Computed values

CsH₂PO₄ (cesium dihydrogen phosphate) (P2₁), -0.8% biaxial strain in the (001) plane by PBEsol (remark: without LO-TO splitting) → ω_max(Γ) 2312 cm⁻¹; vs expt.: unstrained CsH2PO4 (P21): highest zone-centre phonon = 2680 cm⁻¹ (80 K, Raman)